Simulation summary

YCuS2 (P2_1/c, no. 14) by DFT (r2SCAN) => volume per atom 18.6 Å³/atom [measured: YCuS2 (Pnma): volume = 21.06 Å³/atom (diffraction)]
ScSi3 (Pmma, no. 51) by DFT (r2SCAN) => volume per atom 19.1 Å³/atom
BiSb2Se5 (C2/m, no. 12), without spin polarization by r²SCAN+rVV10 => volume per atom 28.0 Å³/atom
BiSb2S5 (P-1, no. 2) by r²SCAN+rVV10 => volume per atom 27.5 Å³/atom
Pd2Au2MoTe5 (P1, no. 1) by r²SCAN+rVV10 => volume per atom 23.3 Å³/atom
Cs14(Te3)(PO4)4 (P1, no. 1) by DFT (r2SCAN) => volume per atom 25.7 Å³/atom
Lu2RuO5 (C2/m, no. 12) by hybrid DFT (HSE06) => volume per atom 12.6 Å³/atom
Ta3Sb4 (C2/m, no. 12) by r²SCAN+rVV10 => volume per atom 22.5 Å³/atom
Sr5Sn2Ge (P4/mbm, no. 127) by DFT (r2SCAN) => volume per atom 36.3 Å³/atom
TlAgF4 (I4_1/a, no. 88) by DFT (r2SCAN) => volume per atom 14.1 Å³/atom
LaCoO3 (C2/c) by hybrid DFT (HSE06) => volume per atom 11.3 Å³/atom [measured: volume = 11.11 Å³/atom (diffraction)]
PtZnSi (F-43m, no. 216) by DFT (r2SCAN) => volume per atom 16.3 Å³/atom
Y3MnO6 (Ibca, no. 73) by r²SCAN+U => volume per atom 13.9 Å³/atom
Bi2NiHfO6 (Pc) by HSE06+D3 => volume per atom 13.0 Å³/atom
Ni3(PO4)2 (nickel(II) phosphate) (R-3m, no. 166) by r²SCANh => volume per atom 9.5 Å³/atom [measured: Ni3(PO4)2 (P21/c): volume = 10.65 Å³/atom (diffraction)]
Li2SiO3 (lithium metasilicate) (Cmc2_1, no. 36) by DFT (r2SCAN) => volume per atom 9.8 Å³/atom [measured: volume = 9.84 Å³/atom (diffraction)]